Calculated properties

| Formula | Symmetry | System | Theory | V/N [Å^3/atom] | expt. |
|---|---|---|---|---|---|
| intermetallic SrMgPdSn₂ | F222 | - | r²SCAN | 25.0 | - |
| hafnium titanium sulfide HfTiS₄ | P3̄m1 | +3.6% biaxial strain in the (0001) plane | SCAN+rVV10 | 22.0 | - |
| magnesium lutetium iridium oxide MgLu₂IrO₆ | R3̄ | - | SevenNet-l3i5 (machine-learned potential) | 12.1 | - |
| barium palladium platinum telluride Ba₄Pd₃PtTe₄ | C2 | - | SevenNet-l3i5 (machine-learned potential) | 30.3 | - |
| BaCaCu2Zn2 | P-3m1 | - | r²SCAN | 23.1 | - |
| tungsten aluminum oxide WAlO₄ | Cmmm | +2% biaxial strain in the (001) plane | PET-OMAD-S (machine-learned potential) | 10.2 | unstrained WAlO4 (C2/m): volume 9.78 Å³/atom (diffraction) |
| intermetallic NiPd₃In₈ | Pm3̄m | - | MACE-MPA-0 (machine-learned potential) | 22.0 | - |
| magnesium gallium telluride MgGa₂Te₄ | P4̄2m | - | GGA-PBEsol | 31.4 | - |
| intermetallic Mg₂InHf₃Ir₆ | Immm | - | r²SCAN+rVV10 | 16.2 | - |
| intermetallic YAg₂Zn₂ | I4/mmm | -2.4% biaxial strain in the (110) plane | GGA-PBEsol | 18.2 | - |
| Cd₅S₂SeTe₂ | C2/m | - | GGA-PBEsol | 23.2 | - |
| Mg₂CdZnSeS₃ | Cm | - | r²SCAN+D3(BJ) | 22.9 | - |